Computed values

When WMo [Cmmm] ((100) biaxial strain, ε = +1%) is calculated with PBEsol, the lowest optical phonon at the zone centre (negative if imaginary) is 140.9 cm⁻¹.
We ran PBEsol on MgZn3O4 [P-4m2] (uniaxial strain ∥ [110]: +4.5%) and found that its calculated smallest direct gap is 1.077 eV. Experiment gives Mg0.25Zn0.75O (alloy, wurtzite, P63mc) a band gap of 3.8 eV (film, 300 K, optical absorption).